Calculated properties

In the lab, USbSe (P4/nmm) shows a volume of 25.20 Å³/atom (diffraction). We ran r²SCAN on USbSe (P4/nmm, no. 129) and found that its volume is 26.4 Å³ per atom. When NdSeCl (Pnma) is calculated with GGA-PBE, the volume is 24.4 Å³ per atom. When the titanium hydride Ti₄H₃ (I4₁/amd, no. 141) is calculated with r²SCAN, the volume is 11.1 Å³ per atom. Experimentally, Fe2TiO5 (Cmcm) has a volume of 11.32 Å³/atom (diffraction). We ran GGA-PBE on the iron titanium oxide Fe₂TiO₅ (Cmcm, no. 63) and found that its volume is 11.6 Å³ per atom. In experiments on NaCuTe (P4/nmm), the volume is 22.73 Å³/atom (diffraction). We ran r2SCAN+rVV10 on NaCuTe (F-43m) and found that its volume is 21.3 Å³ per atom. When intermetallic LiTc (P6̄m2, no. 187) (nonmagnetic calculation) is calculated with r²SCAN, the volume is 15.3 Å³ per atom. In experiments on BaCoO2 (P3121), the volume is 16.62 Å³/atom (diffraction). We ran r2SCAN+U on the barium cobalt oxide BaCoO₂ (P3₁21, no. 152) and found that its volume is 16.8 Å³ per atom. We ran r²SCAN on the sodium gallium aluminum telluride Na₂GaAlTe₄ (I4̄2m, no. 121) and found that its volume is 29.3 Å³ per atom.